Computed values

## silicon dioxide (SiO2) [Cc, monoclinic], at 4 GPa
PBE+D3(BJ) results
calculated bandgap energy: 5.96 eV
lab value: SiO2 (quartz, P3121) at ambient pressure: band gap 9.0 eV (approximate)

## TaNbSi2 [Immm, orthorhombic]
PET-OMat-S (machine-learned potential) results
bulk modulus: 165 GPa

## GeTe, sheet
HSE06@PBE results
calculated direct band gap: 1.024 eV

## TaNb2N3 [P-6m2, hexagonal]
GGA-PBEsol results
cell volume per atom: 10.6 A^3/atom

## Ga3N2As [I-4m2], -4.5% biaxial strain in the (100) plane, other dimensions held
PET-OMAD-S (machine-learned potential) results
strain-induced change in total energy: 54.85 meV per atom
average in-plane stress (σxx + σyy)/2 (tensile > 0): -14.86 GPa

## InGa3Te4 [P3m1]
optB88-vdW results
remark: doubtful
electron effective mass: 0.07 m₀

## SnSiO4 [P-42_1m, tetragonal]
GGA-PBE results
low-frequency dielectric constant: 17.3

## WNbAlN3 [P-62m, hexagonal]
r2SCAN+rVV10 results
calculated bandgap energy: 0.00 eV

## KInP2S7 [C2, monoclinic]
r²SCAN results
cell volume per atom: 25.5 A^3/atom
lab value: volume 24.74 Å³/atom (diffraction)

## Ge3SiO8 [P2/m, monoclinic], +2.4% biaxial strain in the (010) plane, other dimensions held
PBE+D3(BJ) results
reciprocal of the direction-averaged inverse hole effective mass: 1.394 m₀

## CdTiN2 [R-3m, rhombohedral], +0.8% biaxial strain in the (0001) plane
GGA-PBEsol results
unit-cell parameter a: 3.124 Å
c: 15.99 Å
theoretical density: 6.938 g/cc
nearest-neighbor distance averaged over all atoms: 2.174 Å
minimum first-shell coordination distance d_min of N: 2.096 Å
distance from N to its farthest first-shell neighbor: 2.096 Å

## Cs2LiAsI6 [P4/mmm, tetragonal]
GGA-PBE results
cell volume per atom: 43.2 A^3/atom

## Fe3Co2Mn [P-3m1, trigonal]
DFT-LDA results
density of states within about 0.2 eV of the Fermi energy: 1.143 states/eV per atom
near-EF spin polarization: 19.22 %
largest on-site spin moment: 2.570 μ_B

## MgNi4S6 [R-3]
GGA-PBEsol results
cell volume per atom: 14.2 A^3/atom

## Bi2TiAlO6 [I4/m, tetragonal], at 3 GPa
DFT-LDA results
remark: doubtful
density of states within about 0.2 eV of the Fermi energy: 0.330 states/eV per atom

## Sb3As [R-3m, rhombohedral]
DFT-LDA results
remark: without LO-TO splitting
highest-frequency Γ mode without LO–TO splitting: 178 1/cm

## NaSnFBr2 [P4/mmm, tetragonal]
DFT-LDA results
calculated direct band gap: 0.565 eV

## W3SnSe6Te2 [P-6m2, hexagonal]
GGA-PBEsol results
remark: doubtful: it includes the strain energy of another functional's geometry
formation energy: -0.27 eV atom⁻¹

## ZnBi2SiO6 [R3]
MACE-MPA-0 (machine-learned potential) results
min. optical phonon freq. at Γ (imag. as negative): 87.03 1/cm

## PbSb2Te4, sheet
GGA-PBEsol results
ionization energy: 5.09 eV

## cubic perovskite cesium magnesium fluoride, -1.5% uniaxial strain along [111]
GGA-PBEsol results
reciprocal of the direction-averaged inverse hole effective mass: 1.202 m₀
strain-induced change in total energy: 1.549 meV per atom
tension-positive uniaxial stress: -1.901 GPa

## CoPd [P3m1, trigonal], +1.5% uniaxial strain along [1-100]
GGA-PBEsol results
mean transverse normal strain: -0.436 %

## IrCo2 [I4/mcm]
r²SCAN results
calculated bandgap energy: 0.00 eV

## Fe2CoPtB2 [Cm]
WC results
magnetization M: 0.95 Bohr magnetons per atom

## WPCl, sheet, +2% biaxial strain in its plane
rSCAN results
remark: doubtful
CBM depth below vacuum: 5.67 eV

## GeSiO4 [I-4, tetragonal]
HSE results
calculated direct band gap: 6.565 eV

## Bi3SbS2Te4 [Cm, monoclinic]
DFT-LDA results
cell volume per atom: 29.5 A^3/atom

## K5AgS3 [P-62m, hexagonal]
HSE06@PBE results
calculated bandgap energy: 2.07 eV

## TaNb3N4 [R-3m], at 4.5 GPa
GGA-PBEsol results
volume strain εV: -1.286 %

## PdFePtNi9 [P4mm, tetragonal]
GGA-PBEsol results
calculated bandgap energy: 0.00 eV

## calcium hydride (CaH2) [Fm-3m, cubic], at 4.5 GPa
vdW-DF-C09 results
min. optical phonon freq. at Γ (imag. as negative): 777.2 1/cm

## Ta2NbWO8 [P2/m, monoclinic]
GGA-PBEsol results
density of states within about 0.4 eV of the Fermi energy: 0.450 states/eV per atom